crystal; space group; theory; remark; result; experimental value
InGaP2(001)/TiAl interface; -; r2SCAN meta-GGA; -; interfacial energy σ 0.0789 J m⁻²; -
P63/mcm Hf5Ge3(10-10) on F-43m YNiSb(110); -; r2SCAN+rVV10; -; "shortest interatomic distance across the interface 2.57 Å; dipole-induced potential shift at the interface 0.231 eV"; -
R-3m RbLuSe2(10-11) on P4/nmm LaOCl(001), fit 2; -; r2SCAN+rVV10 with HSE06 band edges; -; "ΔEv (film relative to the substrate) 2.56 eV; ΔEc (film relative to the substrate) -0.388 eV"; -
Li(110)/TaB2(10-11) stack; -; r2SCAN+rVV10; -; "separation work 2.22 J m⁻²; shortest interatomic distance across the interface 2.23 Å; work function difference (film minus the substrate) -1.29 eV"; -
P63/mmc K3P(0001) on P4/mmm K2PtCl4(001); -; r2SCAN+rVV10; -; "separation work 0.592 J m⁻²; shortest interatomic distance across the interface 2.92 Å; dipole-induced potential shift at the interface 0.351 eV"; -
NiB(010)/Ca3SnO(110) interface; -; r2SCAN+rVV10 with HSE06 band edges; this method failed a lab check: a barrier's change between two metals on one substrate; "Schottky barrier height for electrons 0.715 eV; Schottky barrier height for holes -0.475 eV"; -
SrBi2O4(100)/AlNbO4(110) heterojunction, lattice match 2; -; r2SCAN+rVV10 with HSE06 band edges; -; "ΔEv (film relative to the substrate) 0.680 eV; ΔEc (film relative to the substrate) -0.902 eV"; -
KCuO2(010)/IrP3(110) stack; -; r2SCAN+rVV10; -; "separation work 0.657 J m⁻²; shortest interatomic distance across the interface 2.03 Å; dipole-induced potential shift at the interface -2.48 eV"; -
ZnGa2O4(001) (spinel type)/Rh(111) interface; -; r2SCAN+rVV10; this method failed a lab check: a work of adhesion's change between two substrates; "ideal work of separation (W_sep) 1.37 J m⁻²; min(W_sep, 2γ_metal) 1.37 J m⁻²; wetting angle 119 degrees"; -
RbLaSe2(10-14)/Ca2Ge(100) heterojunction; -; r2SCAN+rVV10 with HSE06 band edges; -; "ΔEv (film relative to the substrate) -2.58 eV; ΔEc (film relative to the substrate) -0.400 eV"; -
MoP2(021)/MgAs4(100) stack; -; r2SCAN+rVV10; -; "shortest interatomic distance across the interface 2.27 Å; dipole-induced potential shift at the interface 0.369 eV"; -
ZrC(100)/V3S(110) stack; -; r2SCAN+rVV10; -; "separation work 2.62 J m⁻²; shortest interatomic distance across the interface 1.96 Å; work function difference (film minus the substrate) 0.586 eV"; -
zircon-type ScPO4; I41/amd; GW (G0W0@r2SCAN); -; calculated band gap Eg 8.0 eV; optical gap 7.5 eV (powder, exciton peak in VUV luminescence excitation spectrum)
I4mm BaSrTi2O6(100) [perovskite (110)] on F-43m BAs(110); -; r2SCAN+rVV10; -; "separation work 1.64 J m⁻²; shortest interatomic distance across the interface 1.43 Å; dipole-induced potential shift at the interface -1.87 eV"; -
Pd16S7(110)/TiSi2(111) (Fddd) stack; -; r2SCAN+rVV10; -; "separation work 3.12 J m⁻²; shortest interatomic distance across the interface 2.30 Å; work function difference (film minus the substrate) 0.182 eV"; -
P63/mmc Mg(0001) on Pm-3m Ba3SnO(100), fit 4; -; r2SCAN+rVV10; -; "separation work 0.993 J m⁻²; shortest interatomic distance across the interface 3.57 Å; work function difference (film minus the substrate) 1.28 eV"; -
Ni2Ge(101)/In6S7(001) stack; -; r2SCAN+rVV10; this method failed a lab check: work of separation; separation work 1.48 J m⁻²; -
InP(110)/ZnGa2O4(110) stack; -; r2SCAN+rVV10; -; "separation work 1.22 J m⁻²; shortest interatomic distance across the interface 2.20 Å; dipole-induced potential shift at the interface -0.567 eV"; -
CaTi2O4(001)/Ba2OTe(001) stack; -; r2SCAN+rVV10; -; "shortest interatomic distance across the interface 2.57 Å; dipole-induced potential shift at the interface 0.624 eV"; -
RbNdO2(0001)/ZnO(0001)A stack, lattice match 2; -; r2SCAN+rVV10; -; "separation work 0.581 J m⁻²; shortest interatomic distance across the interface 2.81 Å; dipole-induced potential shift at the interface -1.79 eV"; -
interface of GaAs with AlPSb (37.5% Sb), (001) orientation, at the in-plane lattice constant of GaAs; -; HSE06+SOC; -; "ΔEc (second layer relative to the first layer) -0.0438 eV; ΔEv (first layer relative to the second layer) 0.0374 eV; calculated bandgap of the first layer 1.30 eV; calculated bandgap of the second layer 1.30 eV"; -
GaSb/In0.125Ga0.875Sb on AlAs0.375Sb0.625(001); -; HSE06+SOC; -; "ΔEc (second layer relative to the first layer) -0.110 eV; ΔEv (first layer relative to the second layer) -0.0485 eV; calculated bandgap of the first layer 0.690 eV; calculated bandgap of the second layer 0.531 eV"; -
Pm-3m TaIr3(111) on R-3m PdCoO2(0001); -; r2SCAN+rVV10; -; "separation work 5.69 J m⁻²; shortest interatomic distance across the interface 2.72 Å; work function difference (film minus the substrate) 0.817 eV"; -
cubic C(100)/K2SnCl6(100) heterojunction, lattice match 2; -; r2SCAN+rVV10 with HSE06 band edges; -; "ΔEv (film relative to the substrate) 0.829 eV; ΔEc (film relative to the substrate) 2.44 eV"; -